Computed values

formula, symmetry, theory, result, observed
PbZnSSe, P3m1, HSEsol, calculated Eg^dir 1.913 eV, -
LaLuO3, Pnma, DFT-LDA, calculated electronic band gap 4.12 eV, "optical gap 5.6 eV (at an unstated temperature, on a single crystal)"